Calculated properties

compound & space group & system & method & remark & electron affinity χ [eV] & observed \\
\hline
HgCdAsI & R3m & (11-20) face, 8.9 Å thick layer & vdW-DF-cx & - & 3.5 & - \\
ZnGeN2 & P21/c & (010) surface, 6.4 Å film & RPBE & - & 3.9 & - \\
zinc-blende GaSb & F-43m & (110) surface, 4.4 Å film & HSE & - & 3.7 & electron affinity = 4.06 eV (single crystal, (110) face, photoelectric threshold minus gap) \\
ordered Ge₀.₅Si₀.₅O₂ & C222₁ & (110) face, 5.0 Å thick layer & GGA-PBEsol & - & 4.2 & - \\
alpha-SnSe & Pnma & sheet, 4 layers & GGA-PBEsol & - & 3.8 & SnSe (orthorhombic (GeS-type, Pnma)): electron affinity = 4.03 eV ((100) face, photoemission plus optical absorption) \\
clinopyroxene MgGeO3 & C2/c & (001) surface, 10.3 Å film & GGA-PBE & - & 4.5 & - \\
ZnSiPAs & R3m & (11-20) face, 3.9 Å thick layer & GGA-PBEsol & - & 4.4 & - \\
wurtzite GaAs & P63mc & (10-10) surface, 14.1 Å film & GGA-PBE & - & 4.2 & GaAs (cubic, F-43m): electron affinity = 4.07 eV \\
Al5P4As & I-4 & (100) surface, 8.8 Å film & HSE & - & 4.5 & - \\
AlGa₄InN₆ & Cm & (010) face, 14.7 Å thick layer & GGA-PBE & - & 4.4 & - \\
CsAg3S2 & C2/m & (100) surface, 14.6 Å film & GGA-PBEsol & - & 3.6 & - \\
Cd₄As₂S & P3m1 & (11-20) face, 4.4 Å thick layer & GGA-PBEsol & - & 3.5 & - \\
orthorhombic ZnSiN₂ & Pna2₁ & (010) face, 15.8 Å thick layer & GGA-PBE & - & 3.5 & - \\
PtSeTe & P3m1 & (11-20) face, 3.9 Å thick layer & DFT-LDA & - & 4.5 & - \\
Ca₂As & I4/mmm & (100) face, 4.6 Å thick layer & GGA-PBE & - & 2.3 & - \\
GeSi3 & P21/m & (010) surface, 3.9 Å film, hydrogen-capped & RPBE & - & 2.6 & - \\
InP & - & (110) face, 12.5 Å thick layer & GGA-PBEsol & - & 4.1 & electron affinity = 4.38 eV (single crystal, (110) face, photoelectric threshold minus gap) \\
chalcopyrite GaCuSe₂ & - & (110) face, 3.9 Å thick layer & HSE & - & 3.4 & GaCuSe2 (I-42d): electron affinity = 4 eV \\
α-quartz SiO2 & P3221 & (0001) surface, 5.5 Å film & GGA-PBEsol & - & 4.7 & SiO2 (amorphous): electron affinity = 0.9 eV (300 K, approximate) \\
Mo₂S₂SeTe & Pm & free-standing 2D crystal, 2 ML & r2SCAN+rVV10 & doubtful & 3.6 & - \\
BiAlO₃ & R-3 & (11-20) face, 7.6 Å thick layer & r²SCAN & - & 3.0 & - \\
ordered Si₀.₅Ge₀.₅ & I-4m2 & (100) face, slab thickness 7.8 Å, H-passivated & PBE0@PBE & - & 2.8 & - \\
Ga2TeS & R3m & sheet, 2 layers & HSE06@PBE & doubtful & 4.8 & - \\
BaSbCl & Cc & (010) surface, 5.3 Å film & GGA-PBEsol & doubtful: the cells may differ in a second way, such as a distortion that only some of them made, so their differences needn't come from the stated change & 4.0 & - \\